[PBE0] zinc blende MgS: Eg (PBE0) = 5.26 eV
[PBE0] NdScO3 (Pnma, No. 62) (remark: 4f levels left out): Eg (PBE0) = 6.91 eV [experimental value: NdScO3 (Pnma): band gap = 5.52 eV (film, ellipsometry)]
[PBE0] Cu5O2(AsO4)2 (P-1, No. 2): Eg (PBE0) = 3.90 eV
[PBE0] tetragonal AgGaS2: Eg (PBE0) = 2.91 eV [experimental value: band gap = 2.75 eV (298 K)]
[PBE0] scheelite-type LiYMo2O8 (I-4, No. 82): Eg (PBE0) = 5.39 eV
[PBE0] Li3NbS4 (P-43m, No. 215): Eg (PBE0) = 4.50 eV
[PBE0] TlTiSbO6 (P312, No. 149): Eg (PBE0) = 3.76 eV
[PBE0] YScO3 (P63cm, No. 185): Eg (PBE0) = 5.62 eV [experimental value: YScO3 (phase not stated): band gap = 5.8 eV (film, co-sputtered on Ge)]